| Compound | Symmetry | Case | lab value | Theory | Calculated band gap [eV] |
|---|---|---|---|---|---|
| ScCN | No. 12 | keeping the ThCN lattice | - | HSEsol | 0.00 |
| MnSiN2 | Cm | - | MnSiN2 (Pna21): band gap 3.5 eV (powder, diffuse reflectance) | PBE | 0.00 |